{"formula": "Li2BiNbO6", "sg": "R-3", "case": "(11-20) surface, 5.3 Å film", "xc": "BLYP", "electron affinity [eV]": 5.46}
{"formula": "GaAl4P3Sb2", "sg": "R3m", "case": "(11-20) surface plane, 8.1 Å film", "xc": "hybrid DFT (HSE06)", "electron affinity [eV]": 4.04}
{"formula": "zincblende CdTe", "sg": "F-43m", "case": "(110) surface plane, 11.4 Å film", "expt.": "CdTe (zinc blende, F-43m): electron affinity = 4.28 eV (300 K)", "xc": "DFT-PBEsol", "electron affinity [eV]": 3.93}
{"formula": "stishovite (SiO2)", "sg": "P42/mnm", "case": "(001) surface plane, 6.7 Å film", "expt.": "SiO2 (amorphous): electron affinity = 0.9 eV (300 K, approximate)", "xc": "DFT-PBE", "electron affinity [eV]": 4.64}
{"formula": "YAlO3", "sg": "R-3c", "case": "(11-20) surface plane, 10.6 Å film", "xc": "DFT-PBE", "electron affinity [eV]": 2.46}
{"formula": "HfSSe", "sg": "P3m1", "case": "sheet, 2 layers", "xc": "DFT-PBE", "remark": "doubtful", "electron affinity [eV]": 5.30}
{"formula": "cubic diamond (C)", "case": "(110) surface plane, 3.8 Å film, hydrogen-capped", "xc": "DFT-PBEsol", "electron affinity [eV]": 1.11}
{"formula": "Sb2Se2Te", "case": "neutral Se-site vacancy (6-fold site) in a sheet, under -1.5% of biaxial strain in its plane, 35-atom cell", "xc": "HSE06@PBE", "remark": "doubtful", "electron affinity [eV]": 4.54}
{"formula": "BiInSe3", "case": "neutral Se-site vacancy (next to 3 Bi and 3 In) in a sheet, 35-atom cell", "xc": "DFT-PBEsol", "remark": "doubtful", "electron affinity [eV]": 4.54}
{"formula": "alpha-GeSe", "sg": "Pnma", "case": "sheet, 3 layers", "expt.": "GeSe (Pnma): electron affinity = 4.27 eV (ionisation energy less the band gap)", "xc": "DFT-PBEsol", "electron affinity [eV]": 3.70}
{"formula": "zircon-type ZrSiO4", "case": "(110) surface plane, 4.6 Å film", "xc": "DFT-PBEsol", "electron affinity [eV]": 3.70}
{"formula": "GeSb2S2Te2", "sg": "R3m", "case": "2D sheet, 1 layer", "xc": "hybrid DFT (HSE06)", "remark": "doubtful", "electron affinity [eV]": 5.91}
{"formula": "ScCl3", "sg": "R-3", "case": "2D sheet, 4 layers", "xc": "PBE+D3(BJ)", "electron affinity [eV]": 4.33}
{"formula": "Sn2GeSSe5", "sg": "Cm", "case": "2D sheet, 1 layer", "xc": "HSE06@PBE", "remark": "doubtful", "electron affinity [eV]": 5.27}
{"formula": "MoSSe", "sg": "P-3m1", "case": "2D sheet, 3 layers", "xc": "revPBE", "remark": "doubtful", "electron affinity [eV]": 3.69}
{"formula": "CdZn4Se5", "sg": "R3m", "case": "(11-20) surface plane, 8.2 Å film", "xc": "DFT (r2SCAN)", "electron affinity [eV]": 3.90}
{"formula": "GaBNSb", "sg": "P3m1", "case": "(11-20) surface plane, 3.4 Å film", "xc": "DFT-PBE", "electron affinity [eV]": 3.04}
{"formula": "SrCaGe", "sg": "Pnma", "case": "(100) surface plane, 8.2 Å film", "xc": "DFT (r2SCAN)", "electron affinity [eV]": 2.00}
{"formula": "CdSnO3", "sg": "C2/m", "case": "(100) surface plane, 17.4 Å film", "xc": "optB88-vdW", "electron affinity [eV]": 6.32}
{"formula": "CdZnS2", "sg": "R3m", "case": "(11-20) surface plane, 8.0 Å film", "xc": "HSE03", "electron affinity [eV]": 3.79}
{"formula": "Sc4InN5", "sg": "C2/m", "case": "(100) surface plane, 13.8 Å film", "xc": "HSEsol", "electron affinity [eV]": 3.23}
{"formula": "sinoite (Si2N2O)", "case": "(010) surface plane, 5.5 Å film", "xc": "DFT (r2SCAN)", "electron affinity [eV]": 3.41}
{"formula": "LiGaO2", "sg": "I41/amd", "case": "(001) surface plane, 8.5 Å film", "xc": "hybrid DFT (HSE06)", "electron affinity [eV]": 3.57}
{"formula": "Si2GeN4", "sg": "P21/m", "case": "(010) surface plane, 4.4 Å film", "xc": "PBE+D3(BJ)", "electron affinity [eV]": 5.16}